Computed values

Ta$_2$O$_5$ (tantalum pentoxide) [I4/mmm] by revPBE -> computed band gap E$_g$ 1.70 eV [lab value: Ta2O5 (phase not stated): band gap = 4.0 eV (approximate)]
Sn$_3$Ge$_2$Si [Imm2] by GGA-PBE (remark: doubtful: it includes the strain energy of another functional's geometry) -> formation energy 0.06 eV/atom
Li$_4$Nb$_3$Mn$_3$Te$_2$O$_{16}$ [Cm], +2.4% uniaxial strain along [010] by r²SCAN (remark: not the ground state; doubtful) -> harmonic average of the effective mass of holes over crystal directions 5.527 m₀
15R-ZnS [R3m] by LDA -> average volume per atom 18.6 Å³/atom [lab value: volume = 19.85 Å³/atom (15-layer polytype, diffraction)]
Fe$_7$Co$_4$Ni$_3$ [P4/mmm], +1% uniaxial strain along [001] by GGA-PBE -> lattice parameter a 2.684 Å, lattice parameter c 22.38 Å, crystallographic density D$_x$ 8.269 g/cc, average nearest-neighbor distance 2.473 Å, shortest bond length from Co to its first coordination sphere 2.435 Å, maximum first-shell bond length around cobalt 3.106 Å
W$_2$MoGeSi$_5$ [Cm], +3% biaxial strain in the (001) plane, other dimensions held by r²SCAN -> average nearest-neighbor distance 2.615 Å, shortest bond length from W to its first coordination sphere 2.586 Å, maximum first-shell bond length around tungsten 2.755 Å
AsSb$_3$Se$_3$Te$_3$ [Cm] by HSE06 (remark: doubtful: the step to a band edge, which was taken from another method's bands, may not hold here) -> computed smallest valence-to-conduction band gap at the same k-point 0.455 eV
MgZnNI [R3m], at 8 GPa by GGA-PBE -> relative volume change -9.655 %
RbCdI$_3$ [P6$_3$mc] by r²SCAN -> computed band gap E$_g$ 2.34 eV
WAsI [P-6m2], at 3 GPa by PBE+D3(BJ) -> lattice parameter a 3.315 Å, lattice parameter c 12.58 Å, crystallographic density D$_x$ 10.69 g/cc, average nearest-neighbor distance 2.660 Å, shortest bond length from W to its first coordination sphere 2.541 Å, maximum first-shell bond length around tungsten 2.780 Å
ScInAl$_2$N$_4$ [P$\bar{4}$2m] by PET-OMAD-S+D3(BJ) (machine-learned potential) -> formation energy -1.17 eV/atom
MoRuSi [F$\bar{4}$3m] by LDA (remark: doubtful) -> average DOS within approximately ±0.2 eV of the Fermi level 0.136 states/eV per atom
hcp zinc [P6$_3$/mmc] by PET-MAD-S 1.6 (machine-learned potential) (remark: doubtful: it relaxed to a cell whose proportions differ from the given one's by over 8%) -> average volume per atom 15.1 Å³/atom [lab value: volume = 15.21 Å³/atom (diffraction)]
NbC (niobium carbide) [P$\bar{6}$m2] by PET-OMat-S (machine-learned potential) -> average volume per atom 11.8 Å³/atom [lab value: NbC (Fm-3m): volume = 11.16 Å³/atom (diffraction)]
B2 RuTi by LDA (remark: without LO-TO splitting) -> top zone-centre optical mode 233 cm^-1
Ti [R-3m] by PW91 (remark: doubtful: it includes the strain energy of another functional's geometry) -> energy difference ΔE with respect to the P6/mmm phase 32.07 meV/atom